Compound	Symmetry	System	observed	Functional	Remark	Ionization energy [eV]
monoclinic AlGaIn4N6	Cm, no. 8	(010) surface, 15.3-Å-thick slab	-	r2SCAN	-	5.3
orthorhombic PbBr2	Cmce, no. 64	two-dimensional structure, 4L	-	LAK	-	7.2
hexagonal BP	P63/mmc, no. 194	two-dimensional structure, 1L	-	HSE06	-	5.4
rhombohedral AlScN2	R-3m, no. 166	(10-10) surface, 4.4-Å-thick slab	-	HSE06	-	4.0
trigonal SnO2	P3221, no. 154	(0001) surface, 10.4-Å-thick slab	SnO2 (P42/mnm): ionisation energy 7.9 eV (valence band maximum relative to vacuum)	PBE	-	7.3
alpha-quartz SiO2	P3221, no. 154	(0001) surface, 9.1-Å-thick slab	SiO2 (amorphous): ionisation energy 9.4 eV	r2SCAN	-	8.7
rhombohedral ZnMgO2	R-3m, no. 166	(11-20) surface, 4.6-Å-thick slab	-	LDA	-	4.4
beta-CsCl	-	(001) surface, 10.3-Å-thick slab	CsCl (Pm-3m): ionisation energy 7.71 eV (photoelectric threshold)	PBE	-	5.8
HfSSe	-	sheet	-	SCAN	-	6.0
CsICl2	R-3m	(11-20) surface, 6.0 Å film	-	HSE06@PBE	-	6.7
trigonal ScGe2SbSe5	P3m1, no. 156	two-dimensional structure, 1L	-	r2SCAN	doubtful	6.4
α-GeSe	Pnma	sheet, 2 layers	GeSe (orthorhombic layered, Pnma): ionisation energy 5.48 eV (XPS)	HSE06@PBE	-	4.8
rhombohedral CoAgO2	R-3m, no. 166	(11-20) surface, 5.7-Å-thick slab	-	PBEsol	-	4.5
tetragonal ZnBa3P2S	P4/mmm, no. 123	(110) surface, 16.5-Å-thick slab	-	HSE06@PBE	-	3.8
chalcopyrite BeSiAs2	I-42d	(110) surface, 3.8 Å film	-	HSE06@PBE	-	6.0
Bi2Sb2SeTe5	P2/m	sheet, 2 layers	-	LDA	-	5.0